Sc₂Ag₃ intermetallic (I4/mmm, #139) | DFT-r2SCAN | unit cell dimension a: 3.496 Å | c: 15.67 Å | density: 7.173 g cm⁻³ | average nearest-neighbor distance: 2.908 Å | shortest interatomic distance d_min: 2.883 Å
ZrCoSi₂ (zirconium cobalt silicide) (Immm, #71), hafnium dopant on a zirconium site (14-fold site), 1/8 substitution | DFT-r2SCAN | unit cell dimension a: 3.855 Å | length of lattice vector b: 8.099 Å | c: 14.88 Å | mean distance between the dopant and its 14 nearest neighbours: 3.002 Å | change in average atomic volume: -0.215 %
body-centered cubic tungsten, substitutional tin dopant, 1/54 substitution | DFT-r2SCAN | unit cell dimension a: 3.174 Å | mean distance between the dopant and its 8 nearest neighbours: 2.814 Å | change in average atomic volume: 0.428 %
Ag3PSe4 (Pmn21), S substituting for Se (site 1 of 3), 1 in 16 | DFT-r2SCAN | unit cell dimension a: 7.958 Å | length of lattice vector b: 7.301 Å | c: 6.667 Å | average distance from the dopant atom to the nearest neighboring atom: 2.059 Å | change in average atomic volume: -0.677 %
Yb₃Pd₄ intermetallic (R3̄, #148), calcium dopant on an ytterbium site, 1/12 substitution | DFT-r2SCAN | unit cell dimension a: 13.04 Å | c: 5.724 Å | mean distance between the dopant and its 10 nearest neighbours: 3.050 Å | change in average atomic volume: 0.250 %
Y₃Ru₂In intermetallic (P4/mmm, #123), lead dopant on an indium site, 1/4 substitution | DFT-r2SCAN | unit cell dimension a: 3.461 Å | c: 11.07 Å | mean distance between the dopant and its 14 nearest neighbours: 3.433 Å | change in average atomic volume: 0.701 %
La3Pd4Zn4 (C2/m), Ga substituting for Zn, 1 in 12 | DFT-r2SCAN | unit cell dimension a: 8.534 Å | length of lattice vector b: 14.44 Å | c: 4.202 Å | mean distance between the dopant and its 5 nearest neighbours: 2.679 Å | change in average atomic volume: 0.078 %
Sr2H3NO6 (P-62m), Si substituting for N, 25% Si | DFT-r2SCAN | unit cell dimension a: 6.609 Å | c: 3.611 Å | mean distance between the dopant and its 3 nearest neighbours: 1.558 Å | change in average atomic volume: 1.928 %
In₂Ga₂AsSb₃ (P3m1, #156), selenium dopant on an arsenic site, 1/4 substitution | DFT-r2SCAN | unit cell dimension a: 4.439 Å | c: 14.46 Å | change in average atomic volume: 1.183 %
HfTeSe4, sheet | DFT-r2SCAN | unit cell dimension a: 3.856 Å | length of lattice vector b: 6.820 Å | separation of the outermost nuclei along the surface normal: 3.177 Å
SrBi2O6 (P-31m) | DFT-r2SCAN | unit cell dimension a: 5.572 Å | c: 5.366 Å [expt.: a = 5.541, c = 5.34 Å (diffraction)]
TaCo₂Al₅ intermetallic (I4/mmm, #139) | DFT-r2SCAN | unit cell dimension a: 3.893 Å | c: 14.24 Å
Sr2Au6AgZn (C2/m) | DFT-r2SCAN | unit cell dimension a: 12.76 Å | length of lattice vector b: 5.494 Å | c: 9.102 Å
Ag₂AlBO₄ (I4̄, #82), lead dopant on an aluminum site, 1/4 substitution | DFT-r2SCAN | unit cell dimension a: 4.870 Å | c: 7.690 Å | mean distance between the dopant and its 4 nearest neighbours: 2.188 Å | change in average atomic volume: 4.977 %
Mg9Si5 (P63/m), Co substituting for Mg (4-fold site), 1 in 18 | DFT-r2SCAN | unit cell dimension a: 7.071 Å | c: 12.13 Å | mean distance between the dopant and its 4 nearest neighbours: 2.403 Å | change in average atomic volume: -3.148 %
InGa6As7 (Imm2), Be substituting for Ga (site 2 of 3), 1 in 12 | DFT-r2SCAN | unit cell dimension a: 4.009 Å | length of lattice vector b: 28.26 Å | c: 5.689 Å | mean distance between the dopant and its 4 nearest neighbours: 2.290 Å | change in average atomic volume: -2.051 %
In₂Si₂O₇ (indium disilicate) (C2/m, #12), gallium dopant on an indium site, 1/8 substitution | DFT-r2SCAN | unit cell dimension a: 6.602 Å | length of lattice vector b: 8.554 Å | c: 4.697 Å | mean distance between the dopant and its 6 nearest neighbours: 2.019 Å | change in average atomic volume: -1.964 %
K₂LiBO₃ (P1, #1), nitrogen dopant on an oxygen site (site 3 of 3), 1/18 substitution | DFT-HSE06 | unit cell dimension a: 8.816 Å | length of lattice vector b: 6.095 Å | c: 7.372 Å | average distance from the dopant atom to the nearest neighboring atom: 1.440 Å | change in average atomic volume: 0.832 %
MgAu5Al (P4/mmm), Ag substituting for Au (12-fold site), 1 in 20 | DFT-r2SCAN | unit cell dimension a: 4.221 Å | c: 6.992 Å | mean distance between the dopant and its 12 nearest neighbours: 2.931 Å | change in average atomic volume: 0.055 %
CdI2-type nickel dioxide, gallium dopant on a nickel site, 1/9 substitution | r2SCAN+D3(BJ) | unit cell dimension a: 2.797 Å | c: 4.328 Å | mean distance between the dopant and its 6 nearest neighbours: 1.950 Å | change in average atomic volume: 0.099 %
NiAs-type titanium monoselenide (P6₃/mmc, #194), zinc dopant on a titanium site, 1/18 substitution | DFT-r2SCAN | unit cell dimension a: 3.489 Å | c: 6.634 Å | mean distance between the dopant and its 6 nearest neighbours: 2.620 Å | change in average atomic volume: 1.924 %
Ti₂PtNiSi₂ (titanium platinum nickel silicide) (R3m, #160) | DFT-r2SCAN | unit cell dimension a: 4.037 Å | c: 19.82 Å